First-principles data

HSE06 predicts that Nb3VMo2Si4 (space group Amm2, #38) has a volume of 14.7 Å³/atom.
PBEsol gives TlSbTeO6 (space group P312, #149) a volume of 16.6 Å³/atom.
r2SCAN predicts that CaAl2Si2-type BaMg2As2 (space group P-3m1) has a volume of 27.0 Å³/atom.
r2SCAN predicts that SiC3N4 (space group Pm) has a volume of 7.5 Å³/atom.
LDA predicts that K2NiCl5 (space group I4mm, #107) has a volume of 23.9 Å³/atom.
HSE06 gives Au2CuZrTe4 (space group Fmm2, #42) a volume of 30.5 Å³/atom.
PBEsol predicts that UOS (space group P4/nmm, #129) has a volume of 15.4 Å³/atom. When it is measured, the volume is 16.48 Å³/atom (diffraction).
r2SCAN predicts that Sc2MnRh3 (space group Cmmm) has a volume of 15.6 Å³/atom.
r2SCAN+D3(BJ) predicts that In3Ga3SeTe5 (space group Cm) has a volume of 32.1 Å³/atom.
r2SCAN predicts that TaV3Mo2Os2 (space group Pn-3m, #224) has a volume of 14.5 Å³/atom.
HSE06 predicts that RaSrCdSb2 (space group Cmc21) has a volume of 36.8 Å³/atom.
r2SCAN+SOC gives Mg3Ir2PdIn3 (space group P-62m) a volume of 18.0 Å³/atom.
PBEsol predicts that Mg2ScZn (space group P4mm, #99) has a volume of 20.1 Å³/atom.
PET-OMat-S+D3(BJ) (machine-learned potential) predicts that SrCaW2O8 (space group P2) has a volume of 13.8 Å³/atom.
MEAM (force field) gives Mn5Co (space group P-62m, #189) a volume of 12.1 Å³/atom.
LDA predicts that Ag4Cd2SiGeS8 (space group Pm, #6) has a volume of 21.4 Å³/atom.
SG4 predicts that Ta3Ti3In2 (space group I4mm, #107) has a volume of 18.0 Å³/atom.
PET-OMat-S (machine-learned potential) predicts that MgTl2SiSe4 (space group I-42m) has a volume of 27.8 Å³/atom.
r2SCAN predicts that TiCoCu2 (space group Fmmm, #69) has a volume of 11.9 Å³/atom.
MACE-MPA-0 (machine-learned potential) gives Sc2Mn2SiGe (space group Pmn21, #31) (remark: not the ground state) a volume of 16.3 Å³/atom.
PBEsol gives CaMgAgGaSe4 (space group I-4, #82) a volume of 27.1 Å³/atom.
r2SCAN predicts that Ti8PbSi3N4 (space group R-3m, #166) has a volume of 13.2 Å³/atom.
PBEsol gives Nb4W3 (space group C2/m, #12) a volume of 16.6 Å³/atom.
SevenNet-0 (machine-learned potential) gives CaPt2In (space group P63/mmc, #194) a volume of 20.9 Å³/atom.